DFT results

Mg3In2Ga3 (Immm) by PBEsol -> V/N 20.3 Å3/atom
rutile NbO2 (P42/mnm) by rev-vdW-DF2 -> V/N 12.0 Å3/atom; vs expt.: NbO2 (I41/a): volume = 11.69 Å³/atom (diffraction)
CsRbMgCrH6 (P3m1), ferromagnetically ordered by r2SCAN+rVV10 -> V/N 16.4 Å3/atom
LiCuZnHfS4 (P222), -1% uniaxial strain along [010] by PET-MAD-S 1.6 (machine-learned potential) -> V/N 20.3 Å3/atom
Pt6Ga8Si (R-3) by PBEsol+SOC -> V/N 16.1 Å3/atom
1T-ZrTe2 (P-3m1), +0.8% uniaxial strain along [1-100] by rev-vdW-DF2 -> V/N 30.0 Å3/atom
In2Au4SbBi (Fmmm) by SCAN+rVV10 (remark: doubtful: it relaxed to a cell whose proportions differ from the given one's by over 8%) -> V/N 22.8 Å3/atom
Ba3SiSe (Imma) by r²SCAN -> V/N 43.6 Å3/atom
ordered Mg0.5Cd0.25Zn0.25S (P3m1), P3m1 atomic arrangement with 30% mixed pairs by PET-OMAD-S (machine-learned potential) -> V/N 22.2 Å3/atom
Pb2H6Zn (P21/c) by r2SCAN+rVV10 -> V/N 14.5 Å3/atom
Cu2Ga3Sn (Cmmm) by r²SCAN -> V/N 16.7 Å3/atom
MgSnO2 (Imma) by optB88-vdW -> V/N 17.7 Å3/atom
ZrTi2MoN4 (R3m), under biaxial strain of -1% in the (0001) plane by PBEsol -> V/N 9.9 Å3/atom
MAX-phase Ta2GaC by GAM -> V/N 14.0 Å3/atom
Y2Ru3Cu (R-3m) by PET-OMat-S (machine-learned potential) -> V/N 17.5 Å3/atom
Ta4Os2NiPdSn4 (I-4) by PET-OMat-S+D3(BJ) (machine-learned potential) -> V/N 19.3 Å3/atom
TiPtSi (P-62m) by PBEsol -> V/N 14.6 Å3/atom
half-Heusler TiNiGe, ε_[111] = +0.8%, uniaxial by HSE06 -> V/N 14.7 Å3/atom
CaV3O8 (C2/m) by r²SCAN -> V/N 13.4 Å3/atom
Ga6AlP6As (R3m), 4 GPa by r²SCAN -> V/N 19.8 Å3/atom
Ge2SSe (Pmn21), +1.6% biaxial strain in the (010) plane by r2SCAN+rVV10 -> V/N 22.9 Å3/atom
YTlSe2 (R-3m) by r²SCAN -> V/N 29.1 Å3/atom
ordered TaWS3.5Te0.5 (P3m1) by rev-vdW-DF2 -> V/N 19.3 Å3/atom
Ba4SbTe2Br (I4/mmm) by WC -> V/N 41.3 Å3/atom
CoNi3SiGe (P3m1), at 6 GPa by MACE-MPA-0 (machine-learned potential) -> V/N 10.9 Å3/atom
ordered Mg0.2Cd0.4Hg0.4Te (Imm2) by HSE06 -> V/N 35.0 Å3/atom
Lu2Pt3Pd3 (Pmmm) by SevenNet-l3i5 (machine-learned potential) -> V/N 16.9 Å3/atom
TaAs (I41md), ε_[100] = +1%, uniaxial by PET-OMat-S (machine-learned potential) -> V/N 17.7 Å3/atom
WO3 (P4/nmm) by AM05 -> V/N 14.0 Å3/atom; vs expt.: volume = 13.83 Å³/atom (diffraction)
Al5PtNi2 (I4/mmm) by EAM (force field) -> V/N 14.6 Å3/atom
ordered W0.5Mo0.5S0.5Se1.5 (Pm) by GFN1-xTB (tight binding) (remark: doubtful: it relaxed to a cell whose proportions differ from the given one's by over 8%) -> V/N 18.7 Å3/atom
MgY2SiO6 (R-3) by r²SCAN -> V/N 10.2 Å3/atom